full-Heusler LiIrGa2
functional: DFT-PBE
calculated band gap: 0.0 eV
experiment: band gap = 0 eV (a metal, no gap)

CsBrO4 (I4_1/amd, tetragonal)
functional: hybrid DFT (HSE06)
calculated band gap: 5.6 eV

Hf2Ti3Al (P-6m2, hexagonal)
functional: DFT (r2SCAN)
energy of formation: -0.1 eV per atom

LaNpF6 (Amm2, orthorhombic)
functional: DFT (r2SCAN)
remark: the magnetic order is undecided
net moment: 0.5 μB per atom

CsTlCl3 (Fm-3m)
functional: HSEsol
net moment: 0.0 μB per atom

Ba2OsN4 (C2/m, monoclinic)
functional: DFT-PBE
density: 6.54 g/cm³
energy above competing phases: -55 meV/atom
cohesive energy: 5.27 eV/atom

TiO2 (Pmmn, orthorhombic)
functional: DFT (r2SCAN)
net moment: 0.0 μB per atom

CaFeMo2O8 (I-4)
functional: DFT (r2SCAN)
density: 4.84 g/cm³
energy above competing phases: 78 meV/atom
cohesive energy: 5.66 eV/atom

Al2Ta4O13 (C2/m, monoclinic)
functional: DFT-PBE
net moment: 0.0 μB per atom

MnFeP4 (P2_12_12, orthorhombic)
functional: DFT-PBE
largest atomic moment: 0.91 μB
magnetisation: 0.15 T
size of the spin polarisation at Fermi level: 100 %
lead of parallel spins over the best other order: 15.7 meV per magnetic atom

Cs3Bi (Fm-3m, cubic)
functional: r2SCAN+rVV10
density: 5.14 g/cm³
energy above competing phases: -106 meV/atom
experiment: density = 4.92 g/cm³ (β)

NiPb6 (I4/mmm), no spin
functional: DFT (r2SCAN)
calculated band gap: 0.0 eV

LiOH·H2O (C2/m, monoclinic)
functional: hybrid DFT (HSE06)
calculated band gap: 6.8 eV

Cs2LiCoCl6 (P-3m1)
functional: DD-RSH-CAM with spin-orbit coupling
calculated band gap: 6.0 eV

ReOs (Pmma, orthorhombic), no spin
functional: DFT (r2SCAN)
density: 21.82 g/cm³
cohesive energy: 7.93 eV/atom
states at Fermi level: 0.65 per eV per atom

alpha-MgSO4
functional: hybrid DFT (HSE06)
calculated least direct gap: 7.87 eV

antifluorite K2ReCl6
functional: r2SCAN+rVV10
net moment: 0.0 μB per atom

Hf5Sn2Sb2 (Cmcm, orthorhombic)
functional: DFT (r2SCAN)
energy of formation: -0.5 eV per atom

RbAuCl2 (I4/mcm, tetragonal)
functional: r2SCAN+rVV10
energy of formation: -1.3 eV per atom

SmHg3 (Pm-3m)
functional: DFT (r2SCAN)
volume: 25 Å³ per atom

KTi2VO6 (Cmcm)
functional: r2SCAN+rVV10
calculated least direct gap: 0.70 eV

FrFeF6 (R-3, rhombohedral)
functional: r2SCAN+U
remark: the magnetic order is undecided
largest atomic moment: 2.52 μB
magnetisation: 0.00 T
lead of parallel spins over the best other order: 0.0 meV per magnetic atom

V2WO8 (C2, monoclinic)
functional: DFT (r2SCAN)
density: 4.98 g/cm³
energy above competing phases: 41 meV/atom
cohesive energy: 6.01 eV/atom

Pa3BiN (Pm-3m, cubic)
functional: DFT (r2SCAN)
energy of formation: -0.7 eV per atom

RbMgF3 (P6_3/mmc, hexagonal)
functional: DFT (r2SCAN)
net moment: 0.0 μB per atom

Na7Cr2Cl11 (C2, monoclinic)
functional: r2SCAN+U
volume: 24 Å³ per atom

PdSn2 (Pa-3, cubic)
functional: DFT (r2SCAN)
density: 8.12 g/cm³
energy above competing phases: 130 meV/atom
cohesive energy: 3.75 eV/atom
states at Fermi level: 0.52 per eV per atom

CuMoO4 (P4_2/m, tetragonal)
functional: DFT (r2SCAN)
net moment: 0.0 μB per atom

Li3Mo2N4 (R-3m)
functional: DFT (r2SCAN)
density: 5.01 g/cm³
cohesive energy: 4.55 eV/atom
states at Fermi level: 0.162 per eV per atom

Bi8B27O36F9 (P1, triclinic), no spin
functional: r2SCAN+rVV10
density: 4.24 g/cm³
cohesive energy: 6.10 eV/atom

VCo6Be16 (Fd-3m, cubic)
functional: DFT (r2SCAN)
remark: the magnetic order is undecided
net moment: 0.3 μB per atom

BaSr3Nb2Mo2O12 (P222)
functional: DFT (r2SCAN)
net moment: 0.0 μB per atom